Zn5S2Se2Te (R3m) | Stillinger-Weber (force field) | volume 22.9 Å³ per atom
LaCrGe3 (No. 194) | PET-OMat-S (machine-learned potential) | volume 19.3 Å³ per atom [experimental value: volume = 19.20 Å³/atom (295 K, diffraction)]